Calculated properties

| Compound | Space group | Theory | Remark | top zone-centre optical mode [cm-1] | experiment |
|---|---|---|---|---|---|
| ZnGeN2 | R3m | PBE | without LO-TO splitting | 760 | ZnGeN2 (Pna21): highest zone-centre phonon 785.9 cm⁻¹ (single crystal, polarized micro-Raman) |
| Hg3In | Pmmn | PET-OMAD-S (machine-learned potential) | without LO-TO splitting | 89 | - |